Crystal & Space group & Method & Remark & Average volume per atom [Å3/atom] & measured \\
\hline
Ag2 Si2 Sr1 & #69 & r2SCAN & - & 20.2 & Ag2 Si2 Sr1 (I4/mmm): volume 20.11 Å³/atom (diffraction) \\
As1 Ru2 S2 Sb1 & #4 & PET-OMAD-S (machine-learned potential) & - & 17.1 & - \\
Ba1 Ge1 Li2 O4 & #121 & rigid-ion Morse (force field) & - & 13.0 & - \\
Ba4Mg3Ag & P4/mmm & r2SCAN & - & 39.8 & - \\
Ni5 Ta2 & #72 & PET-OMat-S (machine-learned potential) & - & 12.8 & - \\
Mg2 Se1 Te1 & #122 & SCAN0 & - & 29.2 & - \\
scheelite-type ScVO$_{4}$ & #88 & HSE06 & - & 10.4 & ScVO4 (I41/amd): volume 11.72 Å³/atom (diffraction) \\
B1 Hf1 & #63 & PBEsol & - & 12.7 & - \\
Nb1 Se1 Te1 & #8 & r²SCAN+D3(BJ) & - & 24.8 & - \\
Al4 Cu5 Ni1 & #8 & r2SCAN & - & 13.1 & - \\
Al3 Ca2 Rh1 & #194 & r2SCAN & - & 19.7 & - \\
Cd1 Cu2 Se3 Si1 Te1 & #8 & SOGGA & - & 23.0 & - \\
U2N2Te & I4/mmm & r2SCAN & - & 19.5 & volume 19.80 Å³/atom (diffraction) \\
Hf2 N1 Zn1 & #166 & MACE-MPA-0 (machine-learned potential) & - & 15.5 & - \\
Co3 Mo1 Si5 & #156 & MACE-MPA-0 (machine-learned potential) & - & 13.5 & - \\
N2 P1 U2 & #164 & PET-OMat-S (machine-learned potential) & - & 16.2 & - \\
Ge1 Te3 & #123 & SG4 & - & 28.4 & - \\
Au1 Ga1 Mg6 & #139 & PET-MAD-S 1.6 (machine-learned potential) & - & 20.1 & - \\
Cl4 Hg1 In2 Pb1 & #12 & PBEsol & - & 28.0 & - \\
Hf2 Se1 Zr1 & #63 & HSE12 & - & 20.2 & - \\
LaAg4 & Cmcm & SOGGA & - & 21.6 & - \\
Ca2 Mg1 S3 & #71 & HSE06 & - & 21.3 & - \\
cubic KNbO$_{3}$ & - & HSE06 & - & 12.6 & KNbO3 (P4mm): volume 12.98 Å³/atom (diffraction) \\
In1 Ni2 Pu2 & #127 & MACE-MPA-0 (machine-learned potential) & not the ground state & 20.2 & - \\
Ag1 Sn4 & #68 & vdW-DF & - & 28.8 & - \\
Cd1 Hg1 Se4 Zn2 & #82 & PBEsol & - & 25.3 & - \\
Mg1 S1 Se2 Zn2 & #8 & SevenNet-l3i5 (machine-learned potential) & - & 23.5 & - \\
Nb1 Pt2 Sc1 Sn2 & #31 & PET-OMat-S+D3(BJ) (machine-learned potential) & - & 20.6 & - \\
Ca1 Sr5 & #59 & PET-OMat-S (machine-learned potential) & - & 52.6 & - \\
C4 F4 N4 S1 Se3 Sn4 & #6 & optPBE-vdW & - & 21.3 & - \\
Au7 Ga2 Zn2 & #44 & PBEsol & - & 16.4 & - \\
Br2 Ca3 Eu1 P2 & #6 & r2SCAN & - & 27.7 & - \\